{"formula": "CoFeMn2P4", "sg": "I-4", "xc": "BEEF-vdW", "density of states within about 0.2 eV of the Fermi level [states/eV per atom]": 0.802, "spin polarisation near the Fermi level [%]": -29.66, "largest spin moment on one atom [μB]": 1.585}
{"formula": "C15 Ni2Np", "xc": "HSE", "density of states within about 0.2 eV of the Fermi level [states/eV per atom]": 0.250, "spin polarisation near the Fermi level [%]": -4.32, "largest spin moment on one atom [μB]": 3.607}
{"formula": "Sn2Ca3BaSb4", "sg": "C2", "case": "at 4 GPa", "xc": "HSE", "density of states within about 0.2 eV of the Fermi level [states/eV per atom]": 0.262}
{"formula": "CoSc2O", "sg": "R-3m", "case": "-2% uniaxial strain along [0001]", "xc": "SOGGA", "density of states within about 0.2 eV of the Fermi level [states/eV per atom]": 0.654, "mean Fermi velocity [10⁵ m/s]": 3.312, "energy relative to the unstrained cell [meV/atom]": 3.308, "uniaxial stress, positive in tension [GPa]": -4.212}
{"formula": "ReCoAs2", "sg": "P63/mmc", "xc": "HSE", "density of states within about 0.2 eV of the Fermi level [states/eV per atom]": 0.373, "shear modulus (Hill average) [GPa]": 67.24, "Young's modulus (Hill average) [GPa]": 181.6, "elastic constant C11 [GPa]": 239.1, "elastic constant C12 [GPa]": 177.1, "elastic constant C13 [GPa]": 175.0}
{"formula": "CuPdHf", "sg": "I4mm", "case": "-1.5% biaxial strain in the (110) plane", "xc": "r²SCAN", "density of states within about 0.2 eV of the Fermi level [states/eV per atom]": 0.353, "mean Fermi velocity [10⁵ m/s]": 5.407, "energy relative to the unstrained cell [meV/atom]": 8.554, "mean in-plane stress, positive in tension [GPa]": -5.921}
{"formula": "PtRuTa2", "sg": "Cmmm", "case": "-1.6% uniaxial strain along [001]", "xc": "r2SCAN-L", "density of states within about 0.2 eV of the Fermi level [states/eV per atom]": 0.548}
{"formula": "Sn4CuNi2", "sg": "R-3m", "xc": "WC", "density of states within about 0.2 eV of the Fermi level [states/eV per atom]": 0.365}
{"formula": "ScPt2Hg", "sg": "P4/mmm", "xc": "GGA-PBEsol", "density of states within about 0.2 eV of the Fermi level [states/eV per atom]": 0.494, "mean Fermi velocity [10⁵ m/s]": 4.935, "Poisson's ratio (Hill average)": 0.373, "longitudinal speed of sound in a polycrystal [km/s]": 3.893, "transverse speed of sound in a polycrystal [km/s]": 1.754, "elastic Debye temperature [K]": 229.2}
{"formula": "Si4C3Ge", "sg": "Pm", "case": "+1.2% shear strain between [100] and [010]", "xc": "GGA-PBEsol", "density of states within about 0.2 eV of the Fermi level [states/eV per atom]": 0.134, "energy relative to the unstrained cell [meV/atom]": 0.556, "shear stress [GPa]": 1.180}
{"formula": "Co2EuSb2", "sg": "I4/mmm", "xc": "PBEsol+SOC", "density of states within about 0.2 eV of the Fermi level [states/eV per atom]": 1.333, "largest spin moment on one atom [μB]": 6.482, "largest orbital moment on one atom, in size [μB]": 0.368}
{"formula": "PtNb2S6", "sg": "C2/m", "case": "at 4.5 GPa", "xc": "GFN1-xTB (tight binding)", "density of states within about 0.2 eV of the Fermi level [states/eV per atom]": 0.356}
{"formula": "Ru2Mo2W", "sg": "I4mm", "xc": "AM05", "density of states within about 0.2 eV of the Fermi level [states/eV per atom]": 0.991}
{"formula": "Ga2ZnV", "sg": "I-4m2", "case": "+2.4% uniaxial strain along [001]", "xc": "GGA-PBEsol", "density of states within about 0.2 eV of the Fermi level [states/eV per atom]": 0.461, "mean Fermi velocity [10⁵ m/s]": 3.851, "energy relative to the unstrained cell [meV/atom]": 4.998, "uniaxial stress, positive in tension [GPa]": 4.767}
{"formula": "TaBiPb2O6", "sg": "P4/mmm", "case": "at 8 GPa", "xc": "r²SCAN", "density of states within about 0.2 eV of the Fermi level [states/eV per atom]": 0.198}
{"formula": "Co2S", "sg": "Cmcm", "case": "at 2 GPa", "xc": "r2SCAN+D3(BJ)", "density of states within about 0.2 eV of the Fermi level [states/eV per atom]": 0.837}
{"formula": "Ni4PdPtMn2", "sg": "Pmm2", "xc": "r²SCAN", "density of states within about 0.2 eV of the Fermi level [states/eV per atom]": 0.539, "spin polarisation near the Fermi level [%]": -34.95, "largest spin moment on one atom [μB]": 3.832}
{"formula": "CrPdTe4", "sg": "P2/m", "xc": "rev-vdW-DF2", "density of states within about 0.2 eV of the Fermi level [states/eV per atom]": 0.438, "spin polarisation near the Fermi level [%]": 17.30, "largest spin moment on one atom [μB]": 2.772}
{"formula": "rutile vanadium dioxide", "sg": "P42/mnm", "case": "-2.25% uniaxial strain along [110], other dimensions held", "xc": "r²SCAN", "density of states within about 0.2 eV of the Fermi level [states/eV per atom]": 0.448, "spin polarisation near the Fermi level [%]": 100, "largest spin moment on one atom [μB]": 0.966, "energy relative to the unstrained cell [meV/atom]": 8.647, "uniaxial stress, positive in tension [GPa]": -13.16}
{"formula": "Y5Cu4Ga", "sg": "P4/mmm", "case": "-1.2% uniaxial strain along [001]", "xc": "GGA-PBEsol", "density of states within about 0.2 eV of the Fermi level [states/eV per atom]": 0.603, "uniaxial stress, positive in tension [GPa]": -1.246}
{"formula": "A15 AlMo3", "case": "+2.25% biaxial strain in the (111) plane, other dimensions held", "xc": "GGA-PBEsol", "remark": "doubtful: the average over energy may be far from the value at the Fermi level itself, and can even change the other way", "density of states within about 0.2 eV of the Fermi level [states/eV per atom]": 0.484}
{"formula": "MoWNbS6", "sg": "Cm", "xc": "optPBE-vdW", "density of states within about 0.2 eV of the Fermi level [states/eV per atom]": 0.335}
{"formula": "YOs3B2", "sg": "P6/mmm", "xc": "HSE12s", "density of states within about 0.2 eV of the Fermi level [states/eV per atom]": 0.467}
{"formula": "Co3Ge2Te2", "sg": "R-3m", "xc": "rSCAN", "density of states within about 0.2 eV of the Fermi level [states/eV per atom]": 0.571, "spin polarisation near the Fermi level [%]": -41.41, "largest spin moment on one atom [μB]": 1.442}
{"formula": "PtNi", "sg": "Amm2", "case": "-0.5% uniaxial strain along [001]", "measured": "unstrained Ni0.5Pt0.5 (alloy, Fm-3m): ordered moment = 0.28 μB (for Ni, magnetic diffuse neutron scattering)", "xc": "r²SCAN", "density of states within about 0.2 eV of the Fermi level [states/eV per atom]": 1.108, "spin polarisation near the Fermi level [%]": -72.80, "largest spin moment on one atom [μB]": 0.967, "energy relative to the unstrained cell [meV/atom]": 0.255, "uniaxial stress, positive in tension [GPa]": -0.750}
{"formula": "D022 tantalum trialuminide", "sg": "I4/mmm", "xc": "GW (G₀W₀@PBE)", "density of states within about 0.2 eV of the Fermi level [states/eV per atom]": 0.140}
{"formula": "Zr2Ta3NbN2", "sg": "P4mm", "case": "-1.6% biaxial strain in the (001) plane", "xc": "r2SCAN+SOC", "density of states within about 0.2 eV of the Fermi level [states/eV per atom]": 0.610, "energy relative to the unstrained cell [meV/atom]": 7.849, "mean in-plane stress, positive in tension [GPa]": -5.332}
{"formula": "TaMg3Se4", "sg": "Cmmm", "xc": "GGA-PBEsol", "density of states within about 0.2 eV of the Fermi level [states/eV per atom]": 0.489}
{"formula": "TiNb3CN3", "sg": "R3m", "case": "-3% biaxial strain in the (10-10) plane", "xc": "r²SCAN", "density of states within about 0.2 eV of the Fermi level [states/eV per atom]": 0.342, "energy relative to the unstrained cell [meV/atom]": 36.48, "mean in-plane stress, positive in tension [GPa]": -18.62}
{"formula": "Fe6InSb", "sg": "P4/mmm", "case": "+2.4% biaxial strain in the (001) plane", "xc": "HSE12", "density of states within about 0.2 eV of the Fermi level [states/eV per atom]": 0.401, "spin polarisation near the Fermi level [%]": -58.40, "largest spin moment on one atom [μB]": 3.284}
{"formula": "Mo", "sg": "Im-3m", "case": "-2.4% uniaxial strain along [001]", "xc": "SG4", "density of states within about 0.2 eV of the Fermi level [states/eV per atom]": 0.617, "mean Fermi velocity [10⁵ m/s]": 8.037, "energy relative to the unstrained cell [meV/atom]": 13.04, "uniaxial stress, positive in tension [GPa]": -10.76}
{"formula": "SnIrBa", "sg": "P4/nmm", "case": "on the lattice of BaIrGe", "xc": "GGA-PBEsol", "density of states within about 0.2 eV of the Fermi level [states/eV per atom]": 0.842}